Computed values

r²SCAN gives WBa2O5 (Pnma) (under uniaxial strain of +2.4% in the [100] direction) (remark: without LO-TO splitting) an ω_max(Γ) of 839 cm⁻¹.
LDA predicts that PtTiS2Se2 (P-3m1) has a C33 of 61.68 GPa, a C44 of 36.96 GPa and a Hill-averaged Poisson ratio of 0.222.
PET-MAD-S 1.6 (machine-learned potential) gives C40 TiSi2 (P6222) (remark: without LO-TO splitting) an ω_max(Γ) of 386 cm⁻¹.
PBEsol gives MnCu2SiSe4 (I-42m) (+1.6% equibiaxial strain in (001)) a wavenumber of the lowest-lying optical phonon at the Brillouin zone centre (negative if imaginary) of 50.10 cm⁻¹.
r²SCAN predicts that TaZrLaO6 (P-31c) has an εs of 25.9.
PET-OMat-S+D3(BJ) (machine-learned potential) predicts that Zn2CdSeTe2 (P3m1) has a Voigt–Reuss–Hill shear modulus of 17.83 GPa, a polycrystalline Young's modulus (Hill) of 47.47 GPa, a C11 of 72.67 GPa, a C12 of 33.24 GPa, a C13 of 30.24 GPa and a C33 of 89.58 GPa.
PET-OMat-S (machine-learned potential) predicts that Sn2AsS (R-3m) (under uniaxial strain of -1.2% in the [11-20] direction) has a volume per atom of 24.3 A^3/atom.
LDA predicts that AgCrTe4 (P2/m) (remark: not the ground state) has a total magnetic moment per atom of 0.44 μB/atom.
HSE06 gives MgTe (F-43m) a calculated minimum direct band gap of 3.261 eV. Measurements on it find a band gap of 3.6 eV.
PET-MAD-S 1.6 (machine-learned potential) gives Ga2Ti6C (P4/mmm) (under uniaxial strain of +2% in the [001] direction) a volume per atom of 15.2 A^3/atom.
HSE06 gives RbBrF (I4/mmm) (remark: without LO-TO splitting) an ω_max(Γ) of 295 cm⁻¹.
PBEsol predicts that AlTi2LaC (P4/mmm) (remark: without LO-TO splitting) has an ω_max(Γ) of 554 cm⁻¹.
MACE-MPA-0 (machine-learned potential) predicts that NiIrV6 (Pm-3) has a wavenumber of the lowest-lying optical phonon at the Brillouin zone centre (negative if imaginary) of 87.95 cm⁻¹.
r²SCAN gives CoRuTa (P63/mmc) (under uniaxial strain of -3% in the [0001] direction) a wavenumber of the lowest-lying optical phonon at the Brillouin zone centre (negative if imaginary) of 86.97 cm⁻¹.
HSE06 gives Zr2Co2Sn (Cmmm) (remark: doubtful: it relaxed to a cell whose proportions differ from the given one's by over 8%; without LO-TO splitting) an ω_max(Γ) of 255 cm⁻¹.
WC+SOC gives AuLu2Hf (P4/mmm) a N(E) within ~0.2 eV of EF of 0.850 states/eV per atom and a ⟨vF⟩ of 3.371 10⁵ m/s.